Simulation summary

Crystal	Space group	Case	experiment	Theory	Remark	Result
Pd<sub>3</sub>Sb<sub>2</sub>S<sub>2</sub>	I2<sub>1</sub>3, no. 199	B<sub>i</sub><sup>0</sup>, supercell size: 28 atoms, reference: pure elements	-	r2SCAN+SOC	doubtful: it includes the strain energy of another functional's geometry	defect formation enthalpy ΔH<sub>f</sub> 1.76 eV
MnS6F2	C2/m	sheet, 1 layer	-	PBEsol+SOC	not the ground state	net magnetization 0.56 μB per atom
CmAs	Fm-3m	(001) surface, 5.8 Å film	-	hybrid DFT (HSE06)	-	calculated energy band gap 0.00 eV
ordered Mg<sub>0.5</sub>Cd<sub>0.5</sub>S	P3m1, no. 156	Mg<sub>Cd</sub><sup>0</sup> (site 1 of 2), supercell size: 32 atoms, reference: pure elements	-	hybrid DFT (HSE06)	-	defect formation enthalpy ΔH<sub>f</sub> -1.64 eV
KPbP	P6<sub>3</sub>mc, no. 186	-	-	hybrid DFT (HSE06)	-	E<sub>form</sub> -0.32 eV/atom
NaLuPo<sub>2</sub>	R-3m, no. 166	(11-20)-oriented surface, 8.8 Å slab	-	optPBE-vdW	-	calculated E<sub>g</sub>^dir 1.261 eV
RuAuZn2	P4/mmm	neutral Ru-on-Au antisite, 32-atom cell, from the pure elements	-	r2SCAN+SOC	doubtful: it includes the strain energy of another functional's geometry	defect formation enthalpy ΔH<sub>f</sub> 1.94 eV
MgSc<sub>2</sub>Fe	P4/mmm, no. 123	(1 1 0)-oriented surface, 11.0 Å slab	-	DFT (PBEsol)	-	surface energy 1.52 J/m^2
chalcopyrite MgSiAs<sub>2</sub>	I-42d, no. 122	Cu<sub>Si</sub>, sublattice concentration 1/10	undoped MgSiAs2 (I-42d): band gap 1.83 eV	hybrid DFT (HSE06)	-	calculated largest gap near E<sub>F</sub> 0.977 eV; calculated ε(lowest unoccupied) − ε(highest occupied) 0.000 eV
Heusler FeCo2Ge	Fm-3m	Ga substituting for Co, 1 in 16	-	DFT (r2SCAN)	-	average DOS within approximately ±0.4 eV of the Fermi level 0.390 states/eV per atom; spin polarization ratio near the Fermi energy -28.34 %; total magnetic moment per cell 47.95 Bohr magnetons; largest atomic spin magnetic moment 3.191 Bohr magnetons
SrTl	Pm-3m	(110) surface, 8.5 Å film	-	hybrid DFT (HSE06)	-	work function φ 3.23 eV
Y<sub>2</sub>HfO<sub>5</sub>	Cmcm, no. 63	(0 0 1)-oriented surface, 5.4 Å slab	-	DFT (r2SCAN)	-	mean nearest-neighbour distance 2.066 Å; distance between the top and bottom atomic planes of the slab 3.539 Å; min. internuclear distance 1.977 Å
Y3FeAl3Si2	P-62m	Ni substituting for Si, 1 in 6	-	r2SCAN+rVV10	-	average DOS within approximately ±0.4 eV of the Fermi level 0.558 states/eV per atom
Sr<sub>3</sub>FeN<sub>3</sub>	P6<sub>3</sub>/m, no. 176	V<sub>Fe</sub><sup>0</sup>, supercell size: 28 atoms, reference: pure elements	-	DFT (r2SCAN)	doubtful	defect formation enthalpy ΔH<sub>f</sub> 4.41 eV
Fe<sub>2</sub>Pd<sub>8</sub>Al	C2/m, no. 12	(1 0 0)-oriented surface, 19.8 Å slab	-	hybrid DFT (HSE06)	-	work function φ 4.29 eV
V5Mo2	C2/m	-	-	DFT (PBEsol)	-	lowest ω<sub>opt</sub>(Γ) (< 0 if imaginary) 182.7 cm-1
RhCu5	P4/mmm	-	-	DFT (PBEsol)	-	volume per atom 11.8 Å^3/atom
Sc<sub>3</sub>In<sub>2</sub>Te<sub>6</sub>	C2/m, no. 12	Bi<sub>In</sub>, sublattice concentration 1/6	-	r2SCAN+SOC	doubtful: it includes the strain energy of another functional's geometry	substitutional energy 0.86 eV
LaPd<sub>3</sub>In<sub>2</sub>	P6<sub>3</sub>/mmc, no. 194	-	-	vdW-DF-C09	-	average DOS within approximately ±0.4 eV of the Fermi level 0.547 states/eV per atom
Sc<sub>6</sub>As<sub>3</sub>PS<sub>2</sub>	P-1, no. 2	-	-	mBEEF	-	average DOS within approximately ±0.4 eV of the Fermi level 0.298 states/eV per atom
Mg4Pd5Au4	C2/m	Hg substituting for Au (site 1 of 2), 12.5% Hg	-	DFT (r2SCAN)	-	average DOS within approximately ±0.4 eV of the Fermi level 0.325 states/eV per atom
MnAgZn	P4/nmm, no. 129	-	-	PBEsol+DMFT	-	max. long-lived d moment (PM state) 0.584 Bohr magnetons; largest instantaneous d-electron local moment 2.083 Bohr magnetons; quasiparticle mass enhancement 1.654
Zn<sub>3</sub>Ru<sub>2</sub>OsF<sub>18</sub>	P3, no. 143	-	-	SevenNet-0 (machine-learned potential)	-	volume per atom 13.9 Å^3/atom
Ti<sub>5</sub>Si<sub>3</sub>	P6<sub>3</sub>/mcm, no. 193	Pt<sub>Ti</sub> (15-fold site), sublattice concentration 1/20	-	hybrid DFT (HSE06)	-	average DOS within approximately ±0.4 eV of the Fermi level 0.457 states/eV per atom